Simulation summary

We ran HSE06 with spin-orbit coupling on LiTaO2 (P63/mmc) and found that its computed E_gap is 2.48 eV.
When GdAl23TiGe5O48 (P1) is calculated with r2SCAN meta-GGA, the shear modulus is 102 GPa and the E-modulus is 259 GPa.
When a (100)-oriented Zr36SiO36 surface (Cm) is calculated with DFT (PBEsol), the surface energy σ is 1.66 J m⁻².
We ran r2SCANh on CaY2O4 (Fd-3m) and found that its net magnetic moment μ is 0.00 μB/atom.
We ran r2SCAN meta-GGA on ScInAl2O6 (P21/m) and found that its computed smallest direct band-gap energy E_g,dir is 4.49 eV.
When a neutral Te-site vacancy in KY2CuTeSe3 (Cmcm) (Te-rich chemical potentials) is calculated with r2SCAN+rVV10, the defect formation energy is 4.40 eV.
We ran r2SCAN+rVV10 on a (001)-oriented V2W8Mo2O35 surface (P-1) and found that its semilocal ionisation potential IP = E_vac − E_V is 8.55 eV and its depth of the conduction band minimum below the vacuum level in semilocal DFT is 7.13 eV.
We ran a learned potential, on a structure that the potential relaxed and DFT didn't on SrGdScZrS6 (Pmc21) and found that its equilibrium volume V_0 from ML force field relaxation only (no DFT relaxation) is 21.49 Å3/atom, its MLIP formation energy (MLIP-relaxed structure, no DFT relaxation) is -2.141 eV atom⁻¹ and its energy relative to competing phases from a machine-learning potential, on a geometry optimized with the potential but not with DFT is 74 meV per atom.
When LaZnSnO (P4/nmm) is calculated with DFT (PBEsol), the computed E_gap is 0.00 eV.
When K6MgO4 (P63mc) (start: r²SCAN) is calculated with GW (G0W0 from r2SCAN), the computed E_gap is 4.00 eV.
When MoO3 (P31c) is calculated with r2SCAN+U, the shear modulus is 42 GPa and the E-modulus is 105 GPa.
When NiAu3 (P4/mmm) is calculated with r2SCAN meta-GGA, the K_0 is 162 GPa.
When BaSiN2 (Cmce) is calculated with HSE06 hybrid DFT, the computed E_gap is 4.14 eV. In experiments on it, the band gap is 4.1 eV (powder, diffuse reflectance).
When Gd25Rh53 (P-3m1) is calculated with r2SCAN meta-GGA (remark: the magnetic order is undecided), the net magnetic moment μ is 2.25 μB/atom.
We ran G0W0 with spin-orbit coupling on ZnAl6As4Se4 (P-421m) and found that its computed E_gap is 2.78 eV.
We ran r2SCAN meta-GGA on LaHf2N3 (P63mc) and found that its E_form is -1.77 eV atom⁻¹.